Within GGA-PBEsol, B1 Be1 Ga1 (space group F-43m, No. 216) is found to have a calculated energy band gap of 0.00 eV.
Within HSE06+D3(BJ), ordered Sb2Te0.75S2.25 (space group Pm, No. 6) is found to have a calculated energy band gap of 1.06 eV.
Within GGA-PBEsol, C1 Si1 W2 (space group Imm2, No. 44) is found to have a calculated energy band gap of 0.00 eV.
Within LDA, Br1 Cs3 F2 (space group P-3m1, No. 164) (-1.5% biaxial strain in the (10-10) plane) is found to have a calculated energy band gap of 3.85 eV.
In1 K1 Nb1 Te4 Tl1 (space group I222, No. 23) was studied in HSE, where its calculated energy band gap equals 1.52 eV.
As measured, NbAl3 (tI8 (Al3Ti type), I4/mmm) has a band gap of 0 eV (a metal, no gap). niobium trialuminide (NbAl3) (space group P63/mmc, No. 194) was studied in HSE, where its calculated energy band gap equals 0.00 eV.
Within vdW-DF-cx, Hf1 Mo1 Se3 Te1 (space group P3m1, No. 156) is found to have a calculated energy band gap of 0.00 eV.
Ag1 Cl6 Cs2 Rh1 (space group Fm-3m, No. 225) was studied in GGA-PBEsol, where its calculated energy band gap equals 0.44 eV.
C1 N2 Ta1 Ti2 (space group Imm2, No. 44) was studied in HSE, where its calculated energy band gap equals 0.00 eV.
ordered AlP0.75As0.25 (space group R-3m, No. 166) was studied in r2SCAN+rVV10, where its calculated energy band gap equals 0.00 eV.
Within DD-RSH-CAM+SOC, Ca2 La1 O6 Ta1 (space group R-3, No. 148) is found to have a calculated energy band gap of 6.69 eV.
Sc2MoAl5 (space group I4mm) was studied in LDA, where its calculated energy band gap equals 0.00 eV.
Measurements on Ca1 Fe1 O1 S1 (polar hexagonal layered, CaZnOS type, P63mc) find a band gap of 1.43 eV (powder, diffuse reflectance UV-visible spectroscopy). Ca1 Fe1 O1 S1 (space group Cmc21, No. 36) was studied in r²SCAN, where its calculated energy band gap equals 0.67 eV.
BaSrSnGe (space group Amm2) was studied in HSE, where its calculated energy band gap equals 0.00 eV.
InGa4P3As2 (space group R3m) (at 1.5 GPa) was studied in TASK, where its calculated energy band gap equals 1.74 eV.
Ge1 La2 Rh3 (space group R-3m, No. 166) (-4.5% biaxial strain in the (0001) plane) was studied in WC, where its calculated energy band gap equals 0.00 eV.